DFT results

Formula & Space group & System & experiment & Method & Remark & Result \\
\hline
orthorhombic CaLa2Zn (010) & Immm & 10.8-Å-thick slab & - & HSE & doubtful: it includes the strain energy of another functional's geometry & γ_surf 0.61 J m⁻² \\
monoclinic Y4RhNi (110) & C2/c & 12.4-Å-thick slab & - & HSE & doubtful: it includes the strain energy of another functional's geometry & γ_surf 0.97 J m⁻² \\
orthorhombic NiPd3Cu8Si4 & Immm & - & - & r²SCAN & - & atomic volume 12.2 Å3/atom \\
monoclinic MoAl5 & C2/c & - & - & HISS+SOC & - & near-Fermi-level density of states (DOS, window half-width ≈ 0.4 eV) 0.209 states/eV per atom \\
orthorhombic NbCoGe (100) & Pnma & 9.4-Å-thick slab & - & HSE03 & - & near-Fermi-level density of states (DOS, window half-width ≈ 0.2 eV) 0.252 states/eV per atom \\
monoclinic Ti4TaRu (010) & C2/m & 6.7-Å-thick slab & - & HSE & - & calculated energy band gap 0.00 eV \\
monoclinic Cu2NiSiO5 & C2/m & - & - & GGA-PBEsol & - & calculated energy band gap 0.00 eV \\
SrCuO6I & P312 & - & - & r²SCAN & - & atomic volume 13.6 Å3/atom \\
rhombohedral CrGaB2O6 & R-3 & - & - & mBEEF & - & largest local magnetic moment (spin contribution) 2.941 μB \\
X1-Lu2SiO5 & - & Nb_Lu center (site 2 of 2), 1 out of 8 & - & r²SCAN & - & substitutional energy 4.69 eV \\
TbCoC & P42/mmc & - & a = 3.652, c = 6.931 Å (X-ray diffraction) & GGA-PBEsol & - & cell length a 3.569 angstrom; c lattice constant 6.768 angstrom \\
MnPt2Ni9 & - & slab model of the (0001) surface, parent-cubic {111} orientation, thickness of about 12 Å, with replacement of the outermost nickel by cobalt & - & r²SCAN & - & net spin moment 1.25 Bohr magnetons per atom \\